According to GGA-PBEsol, SrMgSeTe [R3m] has a Debye temperature from elastic wave velocities of 248.4 K.

At the r2SCAN meta-GGA level, In2CoZr6 [#189] shows a density of states within about 0.2 eV of the Fermi energy of 1.209 states/eV per atom.

At the GGA-PBEsol level, ordered Cs0.5Rb0.5CdBi [#99] (using the CsRbMg2Bi2 cell parameters) shows a computed VBM–CBM gap of 0.00 eV.

At the r2SCAN meta-GGA level, ordered Cd0.6Zn0.4S0.2Te0.8 [#8] (-3.6% biaxial (010) strain at constant perpendicular cell length) shows an E(ε) − E(0) of 28.79 meV atom⁻¹ and an avg. in-plane stress (+ = tension) of -4.553 GPa.

According to r2SCAN meta-GGA, germania [#122] has a length of lattice vector c of 7.521 Å, a density of 3.617 g/cm3, an average distance from each atom to its closest neighbor of 1.745 Å and an average distance from Ge to its 4 nearest neighbors of 1.745 Å. Measurements on GeO2 (tetragonal, P42/mnm) find a density of 6.239 g/cm³ (298 K).

According to r2SCAN meta-GGA, ordered AuIn0.5Al0.5SSe [#5] (-3% equibiaxial strain in (010)) (remark: without LO-TO splitting) has a highest optical phonon frequency at Γ of 465 cm-1.

At the HSE06 hybrid DFT level, AlB2-type Zn2Sc (-3% biaxial (0001) strain at constant perpendicular cell length) shows a computed VBM–CBM gap of 0.00 eV.

According to GGA-PBEsol, GaCuSr [#129] has a density of 5.382 g/cm3, an average distance from each atom to its closest neighbor of 2.719 Å, an a-axis lattice constant of 4.369 Å, a length of lattice vector c of 7.143 Å and a mean bond length between the Cu site and its 4 nearest neighbours of 2.496 Å.

At the HSE06 hybrid DFT level, Nb4AuGaC2 [P-6m2] shows a computed VBM–CBM gap of 0.00 eV.

At the GGA-PBEsol level, AgAuPtTi [#119] shows a density of states within about 0.2 eV of the Fermi energy of 0.990 states/eV per atom, an average band velocity magnitude at E_F of 1.603 10⁵ m/s, a shear modulus (VRH average) of 54.89 GPa, a VRH-averaged elastic modulus E of 150.2 GPa, an elastic stiffness constant C11 of 220.5 GPa and an elastic stiffness constant C12 of 170.5 GPa.

According to r2SCAN meta-GGA, FrLiCdTeSe [C2221] has a hole eff. mass (directional harmonic avg.) of 0.553 m_e.

At the AM05 level, Pb3HgTe4 [R3m] shows a computed lowest direct bandgap of 0.577 eV.

At the HSE06 hybrid DFT level, ordered Sc0.25In0.25Al0.5N [#10] (-1% equibiaxial strain in (001)) shows a computed VBM–CBM gap of 3.07 eV.

According to PET-MAD-S 1.6 (machine-learned potential), ordered CdSn0.5Ge0.5As2 [#82] (remark: without LO-TO splitting) has a highest optical phonon frequency at Γ of 246 cm-1.

According to r²SCAN-L, SiPtO4 [#109] has a conduction-band effective mass of 0.55 m_e.

According to HSE06 hybrid DFT, Mg2ZnO3 [Immm] (+1.6% uniaxial strain along [001]) has a computed lowest direct bandgap of 5.184 eV.

According to PET-OMat-S (machine-learned potential), Al3Ge [Fm-3m] has a frequency of the lowest Γ-point optical mode (negative values denote imaginary frequencies) of 132.0 cm-1.

According to r2SCAN meta-GGA, stannite Cu2HgGeS4 [I-42m] (-0.75% uniaxial strain along [110]) has an a-axis lattice constant of 5.486 Å, a length of lattice vector c of 10.55 Å, a density of 5.530 g/cm3, an average distance from each atom to its closest neighbor of 2.302 Å, a min. Cu–1NN distance of 2.296 Å and a distance from copper to the furthest atom in its first coordination sphere of 2.297 Å. When unstrained Cu2HgGeS4 (I-42m) is measured, a = 5.48, c = 10.532 Å (powder X-ray diffraction). When unstrained Cu2HgGeS4 (stannite, I-42m) is measured, the density is 5.53 g/cm³ (300 K, X-ray).

According to PBEsol+D3(BJ), ZnSb2 [Pna21] (remark: doubtful: it includes the strain energy of another functional's geometry) has a ΔE_f of 0.14 eV atom⁻¹.

According to GGA-PBEsol, KTlI2 [R3m] (+3% uniaxial strain along [11-20]) has a cell volume per atom of 42.6 Å³ per atom.

At the r2SCAN meta-GGA level, Ge4AsP3 [I4mm] (at 3 GPa) shows an a-axis lattice constant of 5.018 Å, a length of lattice vector c of 11.34 Å, a density of 5.330 g/cm3, an average distance from each atom to its closest neighbor of 2.384 Å, a min. As–1NN distance of 2.450 Å and a distance from arsenic to the furthest atom in its first coordination sphere of 2.561 Å.

According to r2SCAN meta-GGA, calcium orthostannate [#55] (P = 6 GPa) has an a-axis lattice constant of 5.677 Å, a length of lattice vector b of 9.537 Å, a length of lattice vector c of 3.229 Å, a density of 4.993 g/cm3, an average distance from each atom to its closest neighbor of 2.131 Å and a min. Ca–1NN distance of 2.316 Å. Measurements on Ca2SnO4 (orthorhombic Pb2PtO4-type, Pbam) find a = 5.75, b = 9.699, c = 3.266 Å (powder XRD, on the paper's own axes).

According to PET-MAD-S 1.6 (machine-learned potential), InAl2GaAsP3 [Pm] has a frequency of the lowest Γ-point optical mode (negative values denote imaginary frequencies) of 64.57 cm-1.

According to HSE06 hybrid DFT, In2Zn2NiPdZr2 [#115] (remark: without LO-TO splitting) has a highest optical phonon frequency at Γ of 225 cm-1.

According to optPBE-vdW, TaAg2 [Cmcm] has a computed VBM–CBM gap of 0.00 eV.

At the optB88-vdW level, LuScSe2O6F2 [Pm] (remark: doubtful: it includes the strain energy of another functional's geometry) shows a ΔE_f of -2.49 eV atom⁻¹.

According to LDA+SOC, PtRhCu2 [Cmmm] has a density of states within about 0.2 eV of the Fermi energy of 1.365 states/eV per atom.

At the DFT-LDA level, ordered Sn0.375Ge0.25Si0.375 [#156] shows a density of states within about 0.2 eV of the Fermi energy of 0.182 states/eV per atom.

According to GGA-PBEsol, Zn2CdTe3 [#36] has a frequency of the lowest Γ-point optical mode (negative values denote imaginary frequencies) of 29.03 cm-1.

According to r2SCAN meta-GGA, L12 SnNi3 [#221] has a cell volume per atom of 12.5 Å³ per atom. Experiment gives it a volume of 13.03 Å³/atom (diffraction).

At the r2SCAN meta-GGA level, ordered Mg0.25Zn0.75S0.75Te0.25 [#31] shows a hole eff. mass (directional harmonic avg.) of 0.512 m_e.

At the AM05 level, TiN [Pm-3m] shows a computed VBM–CBM gap of 0.00 eV. In experiments on TiN (rock-salt (B1), Fm-3m), the band gap is 0 eV (a metal, no gap).